GGA-PBEsol gives tetragonal CrFe5Al2 (space group I4/mmm) ([001] axis strained uniaxially by -2.4%) a volume of 10.9 Å³ per atom.
HSE predicts that orthorhombic Au2Ag6Bi (space group Immm) (external pressure of 6 GPa) has a volume of 18.0 Å³ per atom.
r²SCAN gives tetragonal AlB4N5 (space group I-4m2) (biaxial ε_∥ = -1.5%, (100) plane) a volume of 6.5 Å³ per atom.
r²SCAN predicts that Sr4Pd8Bi3Sb (space group Fmm2) (-1.5% biaxial strain in the (010) plane) has a volume of 24.0 Å³ per atom.
PET-OMat-S (machine-learned potential) predicts that LaZnSi2 (space group P21/m) has a volume of 20.1 Å³ per atom.
GGA-PBEsol gives tetragonal MnFe8Co3Pd4 (space group P4mm) a volume of 12.0 Å³ per atom.
r²SCAN predicts that hexagonal LaV2 (space group P6/mmm) (remark: not the ground state; doubtful) has a volume of 20.8 Å³ per atom.
AM05 predicts that δ-AuSn ([0001] axis strained uniaxially by +1.5%) has a volume of 22.9 Å³ per atom. Experiment gives unstrained AuSn (P63/mmc) a volume of 22.35 Å³/atom (diffraction).
GGA-PBEsol predicts that monoclinic InSb (space group C2/m) has a volume of 26.1 Å³ per atom. Experiment gives InSb (F-43m) a volume of 33.98 Å³/atom (diffraction).
GGA-PBEsol gives monoclinic Tl2BiO5 (space group C2/c) ([100] axis strained uniaxially by -0.75%) a volume of 15.2 Å³ per atom.
SG4 gives Hf3Ge2 (space group P4/mbm) (-3.6% biaxial strain in the (001) plane) a volume of 17.6 Å³ per atom.
rev-vdW-DF2 predicts that hexagonal PtMo2Se2Te4 (space group P-6m2) has a volume of 24.9 Å³ per atom.
GGA-PBEsol predicts that tetragonal Ti3Mo2Al (space group P4/mmm) (external pressure of 4 GPa) has a volume of 15.2 Å³ per atom.
HSE gives rhombohedral Na2AgTlF6 (space group R3) a volume of 15.5 Å³ per atom.
PET-MAD-S 1.6 (machine-learned potential) gives TiAgAl3 (space group P3m1) (at 5 GPa) a volume of 17.0 Å³ per atom.
PET-MAD-S 1.6+D3(BJ) (machine-learned potential) gives triclinic N (space group P-1) (external pressure of 1 GPa) (remark: doubtful: it relaxed to a cell whose proportions differ from the given one's by over 8%) a volume of 18.0 Å³ per atom.